Calculated properties

| Formula | Symmetry | System | Theory | Remark | Result | experiment |
|---|---|---|---|---|---|---|
| chalcopyrite ZnSnAs2 | I-42d | - | HSEsol | - | theoretical band gap 0.77 eV | band gap 0.73 eV (chalcopyrite, 300 K) |
| La3Zn8In3 | C2/m | magnesium substituting for indium (MgIn) (8-fold site), substituted fraction x = 1/6 | BEEF-vdW | - | density of states within about 0.4 eV of the Fermi level 0.557 states/eV per atom | - |
| Mo2Re2S5Te3 | Pm | neutral tellurium vacancy (VTe) (site 3 of 3), periodic cell with 48 atoms | MS-B86bl | - | density of states within about 0.4 eV of the Fermi level 0.382 states/eV per atom | - |
| half-Heusler MgPdSb | - | tin substituting for antimony (SnSb), doped with 7.69% tin | MS-PBEl | - | density of states within about 0.4 eV of the Fermi level 0.387 states/eV per atom | - |
| Y2TeS | P63/mmc | neutral tellurium interstitial (Te_i), relative to the pure elements, supercell of 32 atoms | r2SCAN+SOC | doubtful: it includes the strain energy of another functional's geometry | formation energy 3.70 eV | - |
| Sc3Co2Zn | P4/mmm | - | vdW-DF | - | density of states within about 0.2 eV of the Fermi level 0.580 states/eV per atom | - |
| Mg2Cd2STe3 | Cm | (010) surface, 8.9 Å film | DFT-r2SCAN | - | surface energy 0.33 J/m² | - |
| CrSbSe | P213 | neutral Sb-on-Se antisite, 24-atom cell | DFT-r2SCAN | doubtful: the moment doesn't fit the electron count, so bands are partly filled on this k-mesh | theoretical widest gap near the Fermi level 0.474 eV; theoretical gap between filled and empty levels 0.000 eV | - |
| Cs2RbInI4 | P2/m | neutral Rb-on-Cs antisite (site 2 of 2), 32-atom cell | DFT-r2SCAN | - | mean outward shift of the defect site's first shell of neighbours -0.098 Å; largest shift of a host atom 0.104 Å | - |
| MgPd2Ga | P63/mmc | germanium substituting for gallium (GeGa), substituted fraction x = 1/8 | DFT-PBEsol | - | substitution energy 0.18 eV | - |
| Cu2AgInP2O8 | C2/m | - | MACE-MPA-0 (machine-learned potential) | doubtful: the cell and its end members may not have kept one structure | energy of mixing from Ag3InP2O8 and Cu3InP2O8 in the C2/m structure -2.663 meV/atom | - |
| (100)-oriented MgSO4 surface | I-4 | 13.1-Å-thick slab | DFT-PBEsol | - | theoretical smallest direct gap 4.918 eV | - |
| (010)-oriented Sc4ZrN5 surface | Immm | 4.5-Å-thick slab | DFT-PBEsol | - | theoretical band gap 0.00 eV | - |
| Ti2TaNbC4 | Pmmm | neutral tantalum antisite on the titanium site (TaTi), periodic cell with 32 atoms | r2SCAN+SOC | - | density of states within about 0.4 eV of the Fermi level 0.274 states/eV per atom | - |
| SrRh6SiAs3 | P-6m2 | neutral arsenic vacancy (VAs), periodic cell with 33 atoms | DFT-r2SCAN | - | density of states within about 0.4 eV of the Fermi level 0.445 states/eV per atom | - |
| Zr2Si | I4/mcm | - | PET-OMat-S (machine-learned potential) | - | volume 19.5 Å³ per atom | volume 19.29 Å³/atom (diffraction) |